crystal; space group; system; theory; remark; result; expt.
MgPd4Zn4; I4/mmm; -; PET-OMat-S (machine-learned potential); -; formation enthalpy -0.5 eV/atom; -
AuPd5C2; C2; -; HSE03; -; density of states N(E) averaged over approximately EF ± 0.2 eV 0.260 states/eV per atom; -
NbSc2KO6; C2/m; -; MS-PBEl; -; computed band gap 3.6 eV; -
Mg4Sc6HfZr; I4/mmm; +2% biaxial strain in the (001) plane; r2SCAN; -; "lattice parameter a 4.704 Å; unit-cell edge length c 25.82 Å; mass per unit volume 3.701 g cm⁻³; mean nearest-neighbour distance 3.170 Å; minimum first-shell distance around Mg 3.176 Å; first-shell Mg bond distance (max.) 3.326 Å"; -
Sc6RuSe2; P-62m; at 12 GPa; r2SCAN; -; mean atomic volume 18 Å³ per atom; -
MgBa2S2Br2; I4/mmm; biaxially strained by +3.6% in the (001) plane; HSE06; -; computed band gap 3.7 eV; -
PNO2F6; C2/m; biaxially strained by -2% in the (001) plane; HSE06+D3; -; mean atomic volume 12 Å³ per atom; -
Sc3O4At; P4/mmm; -; PET-MAD-S 1.6 (machine-learned potential); without LO-TO splitting; maximum zone-center phonon frequency (no LO-TO splitting) 592 cm-1; -
Mo2S2SeTe; P21/m; -; BEEF-vdW; -; "reflectivity R(λ = 589 nm) 37.22 %; refractive index at a wavelength of 589 nm 3.655; extinction coefficient k at 589 nm 1.272; refractive index at a wavelength of 193 nm 1.503; extinction coefficient k at 193 nm 2.005"; -
rocksalt MgS; -; -; PBEsol; -; direction-averaged hole mass mh (harmonic mean) 0.484 m_0; -
Sn4Pd8CaSr; I422; -; PBEsol; -; density of states N(E) averaged over approximately EF ± 0.4 eV 0.412 states/eV per atom; -
SnMoSeTe3; P-6m2; -; r2SCAN+rVV10; -; mean atomic volume 27 Å³ per atom; -
K2NiF4-type NiLa2O4; -; -; PBEsol; -; "density of states N(E) averaged over approximately EF ± 0.2 eV 0.267 states/eV per atom; degree of spin polarisation around EF -59.33 %; maximum local spin moment 0.386 Bohr magnetons"; NiLa2O4 (P42/ncm): ordered moment 1.7 μB (for Ni, roughly)
Rh3BaGe2; P6/mmm; -; PBEsol; doubtful; density of states N(E) averaged over approximately EF ± 0.2 eV 0.266 states/eV per atom; -
Al2Mo5C2N; R-3m; under 15 GPa pressure; r2SCAN; -; "lattice parameter a 2.882 Å; unit-cell edge length c 49.45 Å; mass per unit volume 8.007 g cm⁻³; mean nearest-neighbour distance 2.229 Å; minimum first-shell distance around Mo 2.082 Å; first-shell Mo bond distance (max.) 2.151 Å"; -
MoVPt2Se8; P2/m; -; HSE06; -; magnetic moment per atom 0.3 μ_B/atom; -